DFT results

At the LDA level, CrMnV2O8 [C2/m, #12] ((001) plane strained biaxially by +1%) shows a V/N of 11.2 Å³ per atom.
At the GFN1-xTB (tight binding) level, cubic GaN (at a pressure of 4 GPa) shows a V/N of 12.4 Å³ per atom. As measured, GaN (P63mc) at ambient pressure has a volume of 11.52 Å³/atom (diffraction).
At the PET-OMAD-S (machine-learned potential) level, ilmenite-type LiNbO3 ((10-10) plane strained biaxially by +2.4%) shows a V/N of 11.4 Å³ per atom. As measured, unstrained LiNbO3 (R-3) has a volume of 11.26 Å³/atom (diffraction).
According to PBE, BaSrCuO3 [Imm2, #44] ((001) plane strained biaxially by -2%) has a V/N of 16.0 Å³ per atom.
At the PBEsol level, ordered In1.5Al0.5O3 [R3, #146] (under uniaxial strain of -0.75% in the [1-100] direction) shows a V/N of 11.5 Å³ per atom.
At the RPBE level, Ti2ZnN2 [P4mm] shows a V/N of 15.7 Å³ per atom.
According to MACE-MPA-0 (machine-learned potential), InGaAl2O6 [Cm] (+3% biaxial strain in the (100) plane) has a V/N of 11.6 Å³ per atom.
According to PBEsol, La2MnAlO6 [P4/mmm] (at 10 GPa) has a V/N of 10.6 Å³ per atom.
According to PET-MAD-S 1.6 (machine-learned potential), α-Ga4GeO8 (at a pressure of 6 GPa) has a V/N of 10.4 Å³ per atom. Experimentally, Ga4GeO8 (C2/m) at ambient pressure has a volume of 10.84 Å³/atom (diffraction).
At the PBE+D3(BJ) level, In3AlSb3As [Pm, #6] (under uniaxial strain of +2.4% in the [010] direction) shows a V/N of 31.9 Å³ per atom.
At the PET-MAD-S 1.6 (machine-learned potential) level, Ta3As5 [Pmmm, #47] (at a pressure of 4 GPa) shows a V/N of 16.6 Å³ per atom.
According to MACE-MPA-0 (machine-learned potential), Mg4MnO5 [R-3m] (+0.8% uniaxial strain along [0001]) has a V/N of 10.2 Å³ per atom.